Computed values

At the DFT (PBEsol) level, cotunnite (lead chloride) (biaxial ε∥ = +2.25%, (010) plane) shows a volume of 26.0 Å³/atom. Experiment gives unstrained PbCl2 (Pnma) a volume of 25.91 Å³/atom (diffraction).

According to PET-OMat-S (machine-learned potential), orthorhombic CaAl2HfO6 (space group Imm2, #44) (at 4 gigapascals) has a volume of 10.0 Å³/atom.

At the PET-OMat-S (machine-learned potential) level, Co2PdNi4 (space group R-3m) (+1.2% biaxial strain in the (0001) plane) shows a volume of 11.8 Å³/atom.

At the PBE+D3(BJ)-ATM+SOC level, rhombohedral sodium niobate (space group R3m, #160) (biaxial ε∥ = +1.5%, (0001) plane) shows a volume of 12.8 Å³/atom. In the lab, unstrained NaNbO3 (Pbcm) shows a volume of 11.88 Å³/atom (diffraction).

According to SevenNet-0 (machine-learned potential), hexagonal Cr2SbTe (space group P-6m2, #187) (biaxial ε∥ = -1.2%, (0001) plane) has a volume of 21.5 Å³/atom.

According to DFT (PBEsol), monoclinic Zn4Te2SSe (space group C2, #5) (C2 ordering) has a volume of 24.1 Å³/atom.

According to DFT (r2SCAN), chalcopyrite cadmium tin arsenide (space group I-42d, #122) has a volume of 28.4 Å³/atom.

At the AM05 level, trigonal Al3P2Sb (space group P3m1, #156) shows a volume of 23.5 Å³/atom.

At the SevenNet-l3i5 (machine-learned potential) level, trigonal ZrWTi2N4 (space group P-3m1, #164) shows a volume of 10.8 Å³/atom.

At the MACE-MPA-0 (machine-learned potential) level, hexagonal Ti6AlSiC4 (space group P-6m2, #187) (biaxial ε∥ = -0.75%, (0001) plane) shows a volume of 12.2 Å³/atom.

At the TPSS level, hexagonal cadmium telluride shows a volume of 36.1 Å³/atom. When CdTe (F-43m) is measured, the volume is 34.01 Å³/atom (diffraction).

At the MACE-MPA-0 (machine-learned potential) level, tetragonal Nb4VN5 (space group I4/mmm, #139) (biaxial ε∥ = +3%, (100) plane) shows a volume of 10.9 Å³/atom.

At the r2SCAN+rVV10 level, orthorhombic Sn3SO6 (space group Cmcm, #63) shows a volume of 16.4 Å³/atom.

According to DFT (PBE), SrPbZr2O6 (space group Pmm2) (at 2.5 GPa) has a volume of 14.5 Å³/atom.

According to DFT (PBEsol), fluorite-type CoSi2 (space group Fm-3m) has a volume of 12.6 Å³/atom. Experimentally, it has a volume of 12.87 Å³/atom (diffraction).

According to PET-OMat-S (machine-learned potential), orthorhombic sodium selenate (space group Fddd, #70) has a volume of 14.6 Å³/atom. Experiment gives it a volume of 13.94 Å³/atom (diffraction).

According to PET-OMat-S (machine-learned potential), rhombohedral Al2PBi (space group R3m, #160) (biaxial ε∥ = +1.5%, (11-20) plane) has a volume of 27.1 Å³/atom.

According to PET-MAD-S 1.6 (machine-learned potential), Ag8SnSe6 (space group Pmn21) (-1.5% biaxial strain in the (001) plane) has a volume of 23.1 Å³/atom. Measurements on unstrained Ag8SnSe6 (Pmn21) find a volume of 22.80 Å³/atom (diffraction).

According to PET-OMat-S (machine-learned potential), trigonal Mn4Sn2CN (space group P-3m1, #164) has a volume of 12.6 Å³/atom.

At the PET-OMAD-S (machine-learned potential) level, tetragonal ZrCuSiAs (space group P4/nmm, #129) (biaxial ε∥ = -1%, (001) plane) shows a volume of 15.6 Å³/atom.

According to DFT (r2SCAN), NbMo (space group Cmm2) (-0.5% biaxial strain in the (001) plane) has a volume of 16.6 Å³/atom.

According to DFT (PBEsol), rhombohedral Sr2Hg4TlIn (space group R-3m, #166) has a volume of 26.1 Å³/atom.

According to SevenNet-0 (machine-learned potential), CdMnSSe (space group R3m) (+1% biaxial strain in the (0001) plane) has a volume of 20.9 Å³/atom.

At the DFT (PBEsol) level, trigonal ordered Mg0.25Zn0.75O (space group P3m1, #156) shows a volume of 11.9 Å³/atom.